DFT results

compound, symmetry, system, method, mean atomic volume [Å³ per atom], observed
AgAlS2, P3m1, -, r2SCAN-L, 18.3, volume = 18.14 Å³/atom (diffraction)
MgPb2SnS4, P2/m, -1.2% uniaxial strain along [100], SCAN+rVV10, 23.4, -
Si3As4, Fd-3m, -, LDA, 19.4, -
CoNiCuAl3, P3m1, +1.6% biaxial strain in the (11-20) plane, r²SCAN, 12.2, -